Computed values

ScTaO4 (Cmmm) (-3.6% biaxial strain in the (001) plane) was studied in GGA-PBE, where its energy relative to the unstrained structure equals 35.62 meV/atom and its ⟨σ∥⟩ (tension positive) equals -13.19 GPa.
ordered MgS0.75Te0.25 (P3m1) was studied in AM05, where its average electron effective mass equals 0.25 m0.
CsCuCl3 (P63/mmc) was studied in HSEsol, where its largest local magnetic moment (spin contribution) equals 0.536 μ_B. In the lab, CsCuCl3 (phase not stated) shows an ordered moment of 0.58 μB (for Cu, 4.2 K, neutron diffraction).
Within GGA-PBE, PtNi2GeSi2 (Pmm2) (at 4 GPa) is found to have a DOS within ~0.4 eV of EF of 0.275 states/eV per atom.
Within rev-vdW-DF2, Ge2SbBiTe5 (P3m1) is found to have an average electron effective mass of 0.12 m0.
Within MACE-MPA-0+D3(BJ) (machine-learned potential), lithium hydroxide (P4/nmm) (+0.75% uniaxial strain along [100]) is found to have a cell volume per atom of 9 Å3/atom. Experimentally, unstrained LiOH (P4/nmm) has a volume of 9.08 Å³/atom (diffraction).
Within PET-MAD-S 1.6 (machine-learned potential), Al3NPAs (P3m1) is found to have a C44 of 45.20 GPa, an isotropic Poisson ratio (VRH) of 0.291, a Vickers hardness (empirical model) of 6.947 GPa, a longitudinal acoustic velocity (polycrystalline average) of 7.032 km s⁻¹, a speed of sound (shear waves, polycrystal) of 3.818 km s⁻¹ and a Debye temperature from elastic constants of 487.4 K.
TiNbSi2 (Pmm2) was studied in PET-OMat-S (machine-learned potential), where its lowest Γ-point phonon frequency excluding acoustic modes (imaginary reported as negative) equals 100.2 cm-1.
Within GW (G0W0 from PBE), BaK2S2 (P-3m1) is found to have a calculated energy band gap of 4.2 eV.
Within HSE06@PBE, a freestanding sheet of PtSSe (on the lattice of SnSSe) (remark: doubtful) is found to have a CBM depth below vacuum of 4.9 eV.
GaBNP (P3m1) was studied in GGA-PBEsol, where its calculated energy band gap equals 0.4 eV.
Within GGA-PBE, SnZn2O3 (P6_3mc) is found to have a cell volume per atom of 15 Å3/atom.